First-principles data

Task: estimate the GFN1-xTB (tight binding) result for SnSi3C4 [Amm2] (+1.6% uniaxial strain along [100], other dimensions held).
Answer: hole effective mass (harmonic mean over directions) 0.826 m_e, strain energy 3.695 meV atom⁻¹ and uniaxial stress (+ tensile, − compressive) 6.279 GPa

Task: estimate the PBEsol result for Hg1 P4 Pb3 V1 [P-43m] (at 6 GPa).
Answer: atomic volume 24.3 Å3/atom

Q: What does HSE06@PBE give for PtHgO2 [P21/c] (+2% uniaxial strain along [010])?
A: The calculated lowest direct bandgap is 1.875 eV.

Task: estimate the PBEsol result for N2 Nb1 Zr1 [P-6m2].
Answer: DOS near EF (about ±0.2 eV) 0.380 states/eV per atom and average band velocity magnitude at EF 4.331 10⁵ m/s

Task: estimate the PW91 result for rock-salt SnAs [Fm-3m].
Answer: atomic volume 24.4 Å3/atom

Task: estimate the r²SCAN+rVV10 result for Ga1 In1 O6 Sc2 [R3] (remark: doubtful: it includes the strain energy of another functional's geometry).
Answer: heat of formation -2.94 eV/atom

Q: What does PBEsol give for Al2 Cu1 Ni1 [P4/mmm] (ε = +3% along [001], all other strain components zero) (remark: without LO-TO splitting)?
A: The highest optical phonon frequency at Γ is 328 cm-1.

Q: What does PBE give for Ca1 Ir1 Si3 [I4mm]?
A: The DOS near EF (about ±0.2 eV) is 0.384 states/eV per atom.

Q: What does r²SCAN+rVV10 give for ZrSe2 [P-3m1] (on the lattice of PtSe2) (remark: doubtful: it relaxed to a cell whose proportions differ from the given one's by over 8%)?
A: The DOS near EF (about ±0.2 eV) is 0.092 states/eV per atom.

Task: estimate the SevenNet-0 (machine-learned potential) result for As1 Zr1 [Fm-3m].
Answer: arithmetic mean of the Voigt and Reuss shear moduli 43.68 GPa, Hill-averaged Young's modulus 117.7 GPa, elastic stiffness c11 259.7 GPa, elastic stiffness c12 62.10 GPa, elastic stiffness c44 23.47 GPa and νH 0.347

Q: What does GW (G₀W₀@PBEsol) give for GeSiO4 [Cmmm] (+3% biaxial strain in the (001) plane, other dimensions held)?
A: The calculated band gap Eg is 4.78 eV.

In the lab, unstrained ZrO2 (monoclinic, P21/c) shows a highest zone-centre phonon of 757 cm⁻¹ (highest Raman-active mode, Raman spectroscopy).
Task: estimate the rigid-ion Morse (force field) result for rutile-type ZrO2 [P42/mnm] (+1.2% equibiaxial strain in (001)) (remark: without LO-TO splitting).
Answer: highest optical phonon frequency at Γ 898 cm-1

In the lab, unstrained Mn6 Sn6 Y1 (P6/mmm) shows an ordered moment of 2.15 μB (powder, for Mn, 2 K, neutron diffraction).
Q: What does SCAN give for Mn6 Sn6 Y1 [P6/mmm] (uniaxial [0001] strain of +2.4%)?
A: The DOS near EF (about ±0.4 eV) is 0.709 states/eV per atom, the near-EF spin polarization is -39.98 % and the largest on-site spin moment is 3.317 μ_B.

Measurements on ZrZn2 (Fd-3m) find a volume of 16.86 Å³/atom (diffraction).
Q: What does r2SCAN give for C15 ZrZn2 [Fd-3m]?
A: The atomic volume is 16.5 Å3/atom.

Task: estimate the PBEsol result for Au1 Ge2 Pd1 Zn2 [R3m].
Answer: atomic volume 17.8 Å3/atom

Task: estimate the PBE result for In1 O4 Sc1 Zn1 [R3m].
Answer: hole effective mass (harmonic mean over directions) 0.785 m_e

As measured, Si (Fd-3m) has a Poisson's ratio of 0.27 (single crystal, in (100) plane), a microindentation hardness of 11.28 GPa, a longitudinal speed of sound of 9 km/s (anisotropic), a transverse speed of sound of 5.41 km/s and a Debye temperature of 649 K (0 K, from elastic constants).
Task: estimate the rev-vdW-DF2 result for diamond cubic Si.
Answer: νH 0.206, Vickers hardness (empirical model) 9.834 GPa, aggregate compressional wave velocity VP 8.748 km/s, polycrystalline shear wave velocity 5.326 km/s and Debye temperature from elastic wave velocities 642.0 K

Task: estimate the PBE+U result for Rb3GdB2O6 [Pnnm].
Answer: lattice constant a 7.217 Å, cell parameter along the b axis 9.607 Å and lattice parameter c 5.719 Å

Task: estimate the r2SCAN result for Ir2 Ni1 Pt1 Si4 [Pm].
Answer: calculated band gap Eg 0.00 eV

As measured, TiSi (Pnma) has a = 6.55, b = 3.64, c = 4.99 Å (published cell of synthetic TiSi, on the paper's own axes). As measured, unstrained TiSi (orthorhombic, Pnma) has a density of 4.34 g/cm³ (printed as specific gravity).
Q: What does PBE give for FeB-type TiSi (uniaxial [100] strain of +1%)?
A: The lattice constant a is 6.601 Å, the cell parameter along the b axis is 3.633 Å, the lattice parameter c is 4.999 Å, the theoretical density is 4.208 g/cm3, the average nearest-neighbour interatomic distance is 2.485 Å and the shortest Si nearest-neighbour distance is 2.404 Å.

Q: What does PET-MAD-S 1.6+D3(BJ) (machine-learned potential) give for Cd2 S1 Se1 [P-4m2]?
A: The atomic volume is 26.6 Å3/atom.

Q: What does r2SCAN give for a two-dimensional structure of Cl3 Mn1?
A: The total magnetic moment per atom is 0.25 Bohr magnetons per atom.

Task: estimate the PBE result for Cr3 O8 Si1 [Pmmm] (uniaxial [001] strain of +0.8%).
Answer: total magnetic moment per atom 0.50 Bohr magnetons per atom

Q: What does PBEsol give for Al1 La2 O6 Sc1 [C2/m] (-1.5% equibiaxial strain in (100)) (remark: doubtful)?
A: The hole effective mass (harmonic mean over directions) is 1.408 m_e.

Task: estimate the PBE result for In4 P3 Sb1 [P3m1] (at the lattice parameters of In4As3Sb).
Answer: average nearest-neighbour interatomic distance 2.683 Å and average distance from the P site to its 4 nearest neighbors 2.686 Å

Task: estimate the PBE result for O4 Si1 Ti1 [F-43m].
Answer: atomic volume 21.1 Å3/atom

When unstrained Mn2AlB2 (Cmmm) is measured, the volume is 9.35 Å³/atom (diffraction).
Task: estimate the PBE result for Mn2AlB2 MAB phase [Cmmm] (uniaxial [100] strain of -2.4%).
Answer: atomic volume 9.0 Å3/atom

Experimentally, Ga2O3 (beta, monoclinic, C2/m) has an electron mass of 0.28 m_e.
Q: What does r2SCAN give for bixbyite Ga2O3?
A: The conduction-band effective mass is 0.25 m_e.

Q: What does PBEsol give for Ge1 Sn1 Te2 [Cm] (-1.5% equibiaxial strain in (100))?
A: The atomic volume is 27.9 Å3/atom.

In the lab, Al1 Cu1 (C2/m) shows a volume of 14.03 Å³/atom (diffraction).
Q: What does PBEsol give for Al1 Cu1 [R-3m]?
A: The atomic volume is 13.3 Å3/atom.

Q: What does vdW-DF-cx give for Fe1 Li1 S2 [C2/m] (remark: not the ground state)?
A: The total magnetic moment per atom is 0.00 Bohr magnetons per atom.

Q: What does r²SCAN+rVV10 give for O6 Ru1 Sn1 Sr2 [I4/m] (at 2.5 GPa)?
A: The total magnetic moment per atom is 0.20 Bohr magnetons per atom.